Compound  Space group  Theory  Volume [Å³ per atom]  measured
rhombohedral Ca2BN2Cl  R-3m  r2SCANh  17.5  Ca2BN2Cl (Pnma): volume 16.94 Å³/atom (diffraction)
orthorhombic BeNa2S2  Ibam  r2SCAN+rVV10  18.1  -